At the HSE06+D3(BJ) level, C12H14Cl4N4O2Pt (P-1) (under 6 GPa pressure) (remark: doubtful) shows a hole conductivity effective mass (directional harmonic mean) of 4.325 m0.
According to PBEsol+SOC, RhRbCsCl4Br2 (I-4m2) has a total magnetic moment per atom of 0.1 Bohr magnetons per atom.
According to r²SCAN, NaLi2Rh3S6 (R-3) has a hole conductivity effective mass (directional harmonic mean) of 1.332 m0.
At the MN12-SX level, Fr2NiF6 (Fm-3m) shows a calculated band gap of 4.9 eV.
At the rVV10 level, C7H5Br2NO2 (P-1) (under 1.5 GPa pressure) shows a calculated smallest valence-to-conduction band gap at the same k-point of 2.631 eV.
At the DFT-LDA level, NaCl-type NpN shows a near-Fermi-level density of states (DOS, window half-width ≈ 0.2 eV) of 2.019 states/eV per atom, a mean Fermi velocity ⟨v_F⟩ of 1.630 10⁵ m/s, a spin polarization around the Fermi energy of 69.74 %, a Hill-averaged shear modulus G_H of 85.42 GPa, a polycrystalline Young's modulus (Hill) of 227.3 GPa and an elastic constant C11 of 431.6 GPa.
At the SOGGA11 level, ZrHf3S2Se6 (P3m1) shows an effective mass of electrons of 0.62 m0.
At the rMGGAC level, Mo2WSe6 (P-6m2) shows a hole conductivity effective mass (directional harmonic mean) of 1.155 m0.
According to GGA-PBEsol, Cu3Mo4 (Fmmm) (+2.4% strain applied along the [001] axis) has a near-Fermi-level density of states (DOS, window half-width ≈ 0.2 eV) of 0.632 states/eV per atom, an energy difference ΔE with respect to the unstrained lattice of 3.338 meV atom⁻¹ and a stress along the uniaxial loading direction (positive for tension) of 3.061 GPa.
According to GGA-PBEsol, Pd4Ge (P4/nbm) (remark: doubtful) has a near-Fermi-level density of states (DOS, window half-width ≈ 0.2 eV) of 0.488 states/eV per atom.
At the HSE level, PbAgSeF (P4/nmm) (biaxially strained by -1% in the (001) plane) shows a lattice strain Δd/d_0 of the (001) planes of 1.278 %.
At the GGA-PBEsol level, Ru3LaB2 (P6/mmm) shows a near-Fermi-level density of states (DOS, window half-width ≈ 0.2 eV) of 0.689 states/eV per atom.
According to MS-B86bl, GeS (Imma) has a calculated band gap of 0.3 eV. In the lab, GeS (Pnma) shows a band gap of 1.59 eV (single crystal, room-temperature absorption).
At the DFT-LDA level, Ni2BaSi (P6_3/mmc) (remark: doubtful: it includes the strain energy of another functional's geometry) shows an enthalpy of formation of -0.5 eV per atom.
According to N12, Sn3MgSe3Te (Pmm2) has a calculated band gap of 0.0 eV.
According to HSE06+D3(BJ), C2H6Cd (P2_1/c) (under 2 GPa pressure) (remark: without LO-TO splitting) has a highest Γ-point phonon frequency of 3187 1/cm.
According to GGA-PBEsol, a 2D slab of Ge2SeTe (uniaxial ε = +1.5% along the shortest lattice translation) has a hole conductivity effective mass (directional harmonic mean) of 0.139 m0, an energy difference ΔE with respect to the unstrained lattice of 1.165 meV atom⁻¹ and a 2D uniaxial stress σ (positive in tension) of 0.599 N/m.
According to GGA-PBEsol, Au6LaSi2 (P4/mmm) (biaxially strained by +0.8% in the (001) plane) has a volume of 18 Å³ per atom.
At the SOGGA11 level, HgFe4Ta (F-43m) (same cell size and shape as TaFe4Zn) shows a total magnetic moment per atom of 1.0 Bohr magnetons per atom.
At the GGA-PBEsol level, SrTiN2O8 (C2/c) (-1.2% biaxial strain in the (100) plane) shows a volume of 11 Å³ per atom.
At the LDA (VWN) level, Ru3Mo (Pmm2) shows a calculated band gap of 0.0 eV.
According to r²SCAN, La2SrTe2F4 (I4/mmm) has a bulk modulus K of 71 GPa.
According to SCAN+rVV10, Al2W3Ta2 (R-3m) has an enthalpy of formation of 0.0 eV per atom.
At the PET-OMat-S (machine-learned potential) level, SnMn3 (Fm-3m) (-1.5% strain applied along the [001] axis) (remark: not the ground state) shows an energy difference ΔE with respect to the unstrained lattice of 0.683 meV atom⁻¹ and a stress along the uniaxial loading direction (positive for tension) of -1.088 GPa.
According to PET-OMat-S (machine-learned potential), WLa2O6 (C2/m) has a volume of 15 Å³ per atom. When WLa2O6 (Pmn21) is measured, the volume is 15.04 Å³/atom (298 K, diffraction).
According to r²SCAN, MnSr3N3 (P6_3/m) (AFM, alternating (0001) planes) has a total magnetic moment per atom of 0.0 Bohr magnetons per atom.
According to r²SCAN, Ga5Sn3 (P4/mmm) has a near-Fermi-level density of states (DOS, window half-width ≈ 0.2 eV) of 0.445 states/eV per atom.
At the GGA-PBEsol level, MoCuSr3O6 (C2/c) shows a calculated band gap of 0.0 eV.
According to GGA-PBEsol, K4Te3Se (Pm) has a bulk modulus K of 17 GPa.
According to SevenNet-l3i5 (machine-learned potential), Al4CuCoTi2 (R-3m) (biaxially strained by -0.5% in the (11-20) plane) has a volume of 14 Å³ per atom.
According to PET-OMAD-S (machine-learned potential), MoV2CrN4 (P-3m1) (biaxially strained by +2% in the (0001) plane) has an energy difference ΔE with respect to the unstrained lattice of 14.14 meV atom⁻¹ and a mean in-plane normal stress in the tension-positive convention of 12.71 GPa.
According to r²SCAN, Nb2Na2Se3S (P3m1) has an elastic constant C13 of 35.08 GPa, an elastic constant C33 of 127.6 GPa, an elastic constant C44 of 41.47 GPa, a Hill-averaged Poisson ratio of 0.232, a longitudinal wave speed c_L in a polycrystal of 5.079 km/s and a polycrystalline transverse sound velocity of 3.001 km/s.